Simulation summary

GaIn$_{3}$Te$_{2}$Se$_{2}$ (Cm), freestanding sheet, 2-layer | PBE+D3 (remark: doubtful) | EA 4.49 eV
FeCd$_{3}$O$_{4}$ (Fmmm) | PBE (remark: not the ground state) | magnetization M 0.31 μB per atom
CuIn2O4 (I41/amd), neutral Cu vacancy, 28-atom cell, from the pure elements | PET-OMat-S (machine-learned potential) | defect formation energy 2.82 eV
In$_{3}$AlMg$_{2}$S$_{8}$ (R-3m) | RPBE | volume per atom 23.0 Å³/atom
ZnHgSeTe (11-20) surface (P3m1), slab thickness = 6.5 Å | r2SCAN | average nearest-neighbor distance ⟨d$_{NN}$⟩ 2.507 Å | slab thickness d between the centres of the outermost atoms 4.640 Å | shortest interatomic distance d$_{min}$ 2.377 Å
TaS$_{2}$, freestanding sheet | r2SCAN | workfunction 5.19 eV
ordered ZnSe$_{0.5}$Te$_{0.5}$ (11-20) surface (R3m), slab thickness = 6.2 Å | r2SCAN | surface energy γ 0.35 J m-2
Sc3GaAl4N8 (R-3m), neutral N vacancy (next to 3 Al and 3 Sc), 32-atom cell | PBE | average outward breathing displacement of the defect's nearest neighbours 0.051 Å | maximum change in position of a host atom 0.074 Å
Pb4SnSe5 (R-3m), (11-20) surface, 8.6 Å film | PBEsol | average nearest-neighbor distance ⟨d$_{NN}$⟩ 2.826 Å | slab thickness d between the centres of the outermost atoms 6.343 Å | shortest interatomic distance d$_{min}$ 2.750 Å
ZnSnN2 (R3m), Al substituting for Sn, 1 in 7 | PBE+D3(BJ) (remark: doubtful) | total magnetization of the cell 0.000 Bohr magnetons | largest local spin magnetic moment μ$_{spin}$ 0.000 Bohr magnetons
Lu2S3 (R-3c), (0001) surface, 12.0 Å film | LDA | VBM depth below vacuum 7.27 eV
Co (Fm-3m), (111) surface, 10.0 Å film | RPBE | magnetization M 1.67 μB per atom
FeCoB2 (Pmc21) | PET-OMat-S (machine-learned potential) | volume per atom 7.8 Å³/atom
Bi$_{2}$O$_{2}$Se (101) surface (I4/mmm), slab thickness = 11.1 Å | r2SCAN | theoretical E$_{g}$^dir 1.847 eV
BaSrO2 (P4/mmm), (110) surface, 13.6 Å film | optB88-vdW | VBM depth below vacuum 3.37 eV
WZ AlAs (10-10) surface, slab thickness = 14.0 Å | HSE03 | EA 3.65 eV; vs expt.: AlAs (F-43m): electron affinity = 3.5 eV (approximate value)
FePdSi4 (R-3m), neutral Pd-on-Fe antisite, 24-atom cell | r2SCAN | average outward breathing displacement of the defect's nearest neighbours 0.137 Å | maximum change in position of a host atom 0.170 Å
Si$_{8}$Ge$_{7}$C (Pm) | PBEsol (remark: doubtful: it includes the strain energy of another functional's geometry) | formation energy per atom 0.15 eV per atom
Ta2O5 (Pmmn) | PBEsol | volume per atom 13.7 Å³/atom; vs expt.: Ta2O5 (Pmmm): volume = 12.73 Å³/atom (diffraction)
AlZnPd$_{6}$ (P4/mmm) | r2SCAN (remark: doubtful) | DOS within ~0.4 eV of E$_{F}$ 0.725 states/eV per atom
MgCd4Se3Te2 (R3m) | PBE | harmonic average of the effective mass of holes over crystal directions 0.217 mₑ
half-Heusler BiPtLa (F-43m), point defect B$_{\mathrm{i}}^{0}$, 24-site supercell, all Δμ = 0 relative to the elemental phases | PBEsol | defect formation energy 3.34 eV
ordered Ge$_{0.5}$Si$_{0.5}$O$_{2}$ (P-42$_{1}$m), point defect Sb$_{\mathrm{Si}}$, 1 out of 4 | PBE (remark: doubtful) | ΔE$_{sub}$ 5.73 eV
PdPtTe$_{4}$ (C2/m) | PBEsol | volume per atom 24.1 Å³/atom
Co$_{2}$B (101) surface (I4/mcm), slab thickness = 6.4 Å | LDA | workfunction 5.10 eV
ordered Cd$_{0.5}$Hg$_{0.5}$Se (P3m1), point defect V$_{\mathrm{Se}}^{0}$ (next to 3 Cd and 1 Hg), 36 atoms per supercell | HSE06 | theoretical largest E$_{g}$ near the Fermi energy 1.034 eV | theoretical energy separation between the highest filled and lowest empty states 1.034 eV
InScYN$_{3}$ (P3m1), point defect Sc$_{\mathrm{In}}^{0}$, 24-site supercell, all Δμ = 0 relative to the elemental phases | r2SCAN | defect formation energy -4.26 eV
PbCaF$_{4}$ (010) surface (P2$_{1}$/m), slab thickness = 7.5 Å | PBEsol | surface energy γ 0.42 J m-2
NiPtFeMn (P4mm) | PBEsol | lattice parameter along the a axis 2.684 Å | lattice constant c 6.988 Å | crystallographic density D$_{x}$ 12.02 g/cc | average nearest-neighbor distance ⟨d$_{NN}$⟩ 2.527 Å | shortest interatomic distance d$_{min}$ 2.476 Å
AgTiHf (100) surface (I4mm), slab thickness = 7.7 Å | PBEsol | workfunction 3.59 eV
SnGeSeTe (110) surface (P4mm), slab thickness = 5.9 Å | PET-OMat-S (machine-learned potential) | surface energy γ 0.09 J m-2
Al$_{3}$Ga$_{2}$P$_{4}$As (010) surface (Cm), slab thickness = 5.8 Å | revPBE (remark: doubtful: it includes the strain energy of another functional's geometry) | surface energy γ 0.77 J m-2